At the r2SCAN meta-GGA level, CaTe2O5 (P21/c) (temp. 300 K) shows a lattice thermal conductivity (a) of 1.4 W/(m K), a lattice thermal conductivity (b) of 1.1 W/(m K) and a lattice thermal conductivity (c) of 1.8 W/(m K). At the r2SCAN meta-GGA level, ScAl2CON (R-3m) (at 300 K) shows a lattice thermal conductivity (a) of 32 W/(m K), a lattice thermal conductivity (b) of 32 W/(m K) and a lattice thermal conductivity (c) of 21 W/(m K). At the r²SCAN+U level, Ba2NiTe4O10Cl2 (P-1) (at 600 K) shows a lattice thermal conductivity of 1.1 W/(m K), an isotopically pure lattice thermal conductivity of 1.1 W/(m K), a lattice thermal conductivity in 100 nm grains of 0.99 W/(m K), a lattice thermal diffusivity of 0.51 mm²/s, an isochoric heat capacity of 2.10 MJ/(m³ K) and a heat capacity weighted anharmonic linewidth percent of frequency of 6.9. According to r²SCAN+rVV10, In2Te5(I) (Cc) (temp. 300 K) has a lattice thermal conductivity of 1.4 W/(m K), an isotopically pure lattice thermal conductivity of 1.4 W/(m K), a lattice thermal conductivity in 100 nm grains of 1.1 W/(m K), a lattice thermal diffusivity of 1.2 mm²/s, an isochoric heat capacity of 1.15 MJ/(m³ K) and a heat capacity weighted anharmonic linewidth percent of frequency of 2.0. When In2Te5 (C2/c) is measured, the thermal conductivity is 0.916 W/(m K) (in the basal plane, 300 K, less the electrons' part, PPMS two-probe thermal transport). At the r2SCAN meta-GGA level, MgBe2S3 (Cc) (temp. 600 K) shows a lattice thermal conductivity of 9.6 W/(m K), an isotopically pure lattice thermal conductivity of 9.7 W/(m K), a lattice thermal conductivity in 100 nm grains of 6.2 W/(m K), a lattice thermal diffusivity of 4.2 mm²/s, an isochoric heat capacity of 2.30 MJ/(m³ K) and a heat capacity weighted anharmonic linewidth percent of frequency of 1.7. At the r2SCAN meta-GGA level, CaNb2O3(PO4)2 (C2/c) (at 300 K) shows a lattice thermal conductivity (a) of 3.6 W/(m K), a lattice thermal conductivity (b) of 2.1 W/(m K) and a lattice thermal conductivity (c) of 3.1 W/(m K). According to r²SCAN+rVV10, Ba3Al2As4 (Pnma) (temp. 600 K) has a lattice thermal conductivity of 0.68 W/(m K), an isotopically pure lattice thermal conductivity of 0.68 W/(m K), a lattice thermal conductivity in 100 nm grains of 0.57 W/(m K), a lattice thermal diffusivity of 0.48 mm²/s, an isochoric heat capacity of 1.41 MJ/(m³ K) and a heat capacity weighted anharmonic linewidth percent of frequency of 3.9. According to r2SCAN meta-GGA, SrAgO2 (C2/m) (at 600 K) has a lattice thermal conductivity of 2.7 W/(m K), an isotopically pure lattice thermal conductivity of 2.7 W/(m K), a lattice thermal conductivity in 100 nm grains of 2.2 W/(m K), a lattice thermal diffusivity of 1.0 mm²/s, an isochoric heat capacity of 2.58 MJ/(m³ K) and a heat capacity weighted anharmonic linewidth percent of frequency of 4.5. At the r2SCAN meta-GGA level, Y3CuSiS7 (P63) (temp. 600 K) shows a lattice thermal conductivity (a) of 1.1 W/(m K), a lattice thermal conductivity (b) of 1.1 W/(m K) and a lattice thermal conductivity (c) of 1.4 W/(m K). According to r2SCAN meta-GGA, Bi(SeO3)Cl (P212121) (temp. 300 K) has a lattice thermal conductivity of 1.0 W/(m K), an isotopically pure lattice thermal conductivity of 1.0 W/(m K), a lattice thermal conductivity in 100 nm grains of 0.88 W/(m K), a lattice thermal diffusivity of 0.57 mm²/s, an isochoric heat capacity of 1.81 MJ/(m³ K) and a heat capacity weighted anharmonic linewidth percent of frequency of 3.8. At the r2SCAN meta-GGA level, KSmF4 (Pnma) (temp. 300 K) shows a lattice thermal conductivity of 2.9 W/(m K), an isotopically pure lattice thermal conductivity of 2.9 W/(m K), a lattice thermal conductivity in 100 nm grains of 2.3 W/(m K), a lattice thermal diffusivity of 1.1 mm²/s, an isochoric heat capacity of 2.53 MJ/(m³ K) and a heat capacity weighted anharmonic linewidth percent of frequency of 3.1. At the r2SCAN meta-GGA level, NaAlP2S6 (Fdd2) (temp. 300 K) shows a lattice thermal conductivity (a) of 1.2 W/(m K), a lattice thermal conductivity (b) of 2.0 W/(m K) and a lattice thermal conductivity (c) of 2.4 W/(m K). At the r2SCAN meta-GGA level, Nb2Co2AlBi (I-42d) (temp. 600 K) shows a lattice thermal conductivity (a) of 6.2 W/(m K), a lattice thermal conductivity (b) of 6.2 W/(m K) and a lattice thermal conductivity (c) of 4.7 W/(m K). At the r²SCAN+U level, Ba3Mn2HfO9 (P63/mmc) (at 300 K) shows a lattice thermal conductivity (a) of 6.0 W/(m K), a lattice thermal conductivity (b) of 6.0 W/(m K) and a lattice thermal conductivity (c) of 6.7 W/(m K). At the r²SCAN+rVV10 level, chalcopyrite CuInTe2 (temp. 300 K) shows a lattice thermal conductivity of 7.9 W/(m K), an isotopically pure lattice thermal conductivity of 8.0 W/(m K), a lattice thermal conductivity in 100 nm grains of 3.7 W/(m K), a lattice thermal diffusivity of 5.9 mm²/s, an isochoric heat capacity of 1.35 MJ/(m³ K) and a heat capacity weighted anharmonic linewidth percent of frequency of 1.4. In the lab, it shows a thermal conductivity of 4.9 W/(m K) (chalcopyrite, 300 K). According to r2SCAN meta-GGA, Ba3Sc2MoO9 (P-3m1) (at 600 K) has a lattice thermal conductivity of 2.7 W/(m K), an isotopically pure lattice thermal conductivity of 2.7 W/(m K), a lattice thermal conductivity in 100 nm grains of 2.3 W/(m K), a lattice thermal diffusivity of 0.95 mm²/s, an isochoric heat capacity of 2.80 MJ/(m³ K) and a heat capacity weighted anharmonic linewidth percent of frequency of 5.2. According to r²SCAN+U, Cs2VF4 (I4/mmm) (temp. 300 K) has a lattice thermal conductivity (a) of 2.9 W/(m K), a lattice thermal conductivity (b) of 2.9 W/(m K) and a lattice thermal conductivity (c) of 1.2 W/(m K). At the r²SCAN+U level, Ca2NbMoO6 (P21/c) (temp. 600 K) shows a lattice thermal conductivity (a) of 3.2 W/(m K), a lattice thermal conductivity (b) of 3.1 W/(m K) and a lattice thermal conductivity (c) of 3.2 W/(m K). At the r2SCAN meta-GGA level, Sr2YbTaO6 (P21/c) (temp. 600 K) shows a lattice thermal conductivity of 2.0 W/(m K), an isotopically pure lattice thermal conductivity of 2.0 W/(m K), a lattice thermal conductivity in 100 nm grains of 1.8 W/(m K), a lattice thermal diffusivity of 0.72 mm²/s, an isochoric heat capacity of 2.83 MJ/(m³ K) and a heat capacity weighted anharmonic linewidth percent of frequency of 6.7. At the r²SCAN+U level, In2MoSbO8 (Cmmm) (temp. 600 K) shows a lattice thermal conductivity (a) of 11 W/(m K), a lattice thermal conductivity (b) of 6.8 W/(m K) and a lattice thermal conductivity (c) of 14 W/(m K). At the r²SCAN+U level, Ni5O8 (C2/m) (temp. 600 K) shows a lattice thermal conductivity (a) of 9.0 W/(m K), a lattice thermal conductivity (b) of 20 W/(m K) and a lattice thermal conductivity (c) of 19 W/(m K). According to r2SCAN meta-GGA, K3BiO4 (P-1) (temp. 300 K) has a lattice thermal conductivity of 1.2 W/(m K), an isotopically pure lattice thermal conductivity of 1.2 W/(m K), a lattice thermal conductivity in 100 nm grains of 0.99 W/(m K), a lattice thermal diffusivity of 0.61 mm²/s, an isochoric heat capacity of 1.91 MJ/(m³ K) and a heat capacity weighted anharmonic linewidth percent of frequency of 5.7. At the r2SCAN meta-GGA level, Sm4Si2O7S3 (I41/amd) (temp. 600 K) shows a lattice thermal conductivity of 1.0 W/(m K), an isotopically pure lattice thermal conductivity of 1.0 W/(m K), a lattice thermal conductivity in 100 nm grains of 0.95 W/(m K), a lattice thermal diffusivity of 0.41 mm²/s, an isochoric heat capacity of 2.48 MJ/(m³ K) and a heat capacity weighted anharmonic linewidth percent of frequency of 6.3. At the r2SCAN meta-GGA level, Nd2MgTiO6 (P21/c) (temp. 300 K) shows a lattice thermal conductivity (a) of 5.9 W/(m K), a lattice thermal conductivity (b) of 4.7 W/(m K) and a lattice thermal conductivity (c) of 6.2 W/(m K).